First-principles data

Calculations on Cu2InAlO4 in P-3m1 with r²SCAN+rVV10 yield an elastic constant C33 of 478.2 GPa, an elastic constant C44 of 26.15 GPa, a polycrystalline Poisson's ratio ν (Hill average) of 0.354, a longitudinal sound speed in the polycrystalline material of 6.237 km s⁻¹, a polycrystalline transverse sound velocity of 2.966 km s⁻¹ and an elastic Debye temperature θD of 438.3 K.
With DFT (r2SCAN), we obtain for Mg2SSe in Cm, no. 8 a ΔEf of -1.56 eV per atom.
With DFT (LDA), we obtain for MnPS3 in C2/m (+1.5% biaxial strain in the (001) plane) a largest local magnetic moment (spin contribution) of 4.176 μ_B. Experiment gives unstrained MnPS3 (monoclinic layered, antiferromagnetic, C2/m) an ordered moment of 4.43 μB (for Mn, neutron powder diffraction).
Calculations on TlIn in Fd-3m, no. 227 with PET-MAD-S 1.6 (machine-learned potential) yield a V/N of 28.3 A^3/atom.
With DFT (PBE), we obtain for CdZn3S3Se in Cm, no. 8 a hole effective mass mh* harmonically averaged over directions of 0.356 mₑ, a polycrystalline shear modulus in the Voigt-Reuss-Hill approximation of 25.92 GPa, a VRH-averaged elastic modulus E of 68.13 GPa, a polycrystalline Poisson's ratio ν (Hill average) of 0.314 and a longitudinal sound speed in the polycrystalline material of 4.619 km s⁻¹.
With PBE+U, we obtain for manganese monosulfide in R-3m, no. 166 a largest local magnetic moment (spin contribution) of 4.411 μ_B. In experiments on MnS (α, Fm-3m), the ordered moment is 5 μB (for Mn, low temperature, neutron diffraction).
With HSE06@PBE, we obtain for Mg2GeSiO6 in Cc, no. 9 a calculated smallest valence-to-conduction band gap at the same k-point of 5.396 eV.
With MACE-MPA-0 (machine-learned potential), we obtain for ScZrGa2 in Pmmm, no. 47 a bulk modulus of 91 GPa.
Calculations on Cd5S4Se in R3m, no. 160 with vdW-DF-C09 yield a hole effective mass mh* harmonically averaged over directions of 0.325 mₑ.
Calculations on WCo2Cu in P3m1 with MACE-MPA-0 (machine-learned potential) yield a ΔEf of 0.26 eV per atom.
With optB88-vdW, we obtain for TaMoS3Te in P3m1 a ΔEf of -0.87 eV per atom.
With SevenNet-l3i5 (machine-learned potential), we obtain for CoNiCu in Imm2, no. 44 (+3.6% shear strain between [010] and [100]) a strain energy of 6.102 meV/atom and a shear stress component of 4.970 GPa.
With PW91, we obtain for HfVN2 in P-6m2, no. 187 (remark: doubtful) an average vF of 3.149 10⁵ m/s.
With DFT (PBEsol), we obtain for Ge3Si in P3m1, no. 156 (+3.6% uniaxial strain along [11-20], other dimensions held) an average nearest-neighbor distance of 2.442 angstrom, a shortest Ge–neighbor distance in the first coordination shell of 2.431 angstrom and a distance from germanium to the furthest atom in its first coordination sphere of 2.489 angstrom.
Calculations on Cu2SnSiO6 in R3, no. 146 with MACE-MPA-0 (machine-learned potential) yield an elastic constant C11 of 244.0 GPa, an elastic constant C12 of 146.2 GPa, an elastic constant C13 of 43.59 GPa, an elastic constant C33 of 111.5 GPa and an elastic constant C44 of -2.94 GPa.
With DFT (PBEsol), we obtain for SnGeTe2 in Cm, no. 8 a unit-cell parameter a of 7.520 angstrom, a length of lattice vector b of 4.301 angstrom, a unit-cell edge length c of 7.483 angstrom, a mass density of 6.495 g/cm^3, an average nearest-neighbor distance of 2.919 angstrom and an interaxial angle β in the conventional cell of 109.3 deg.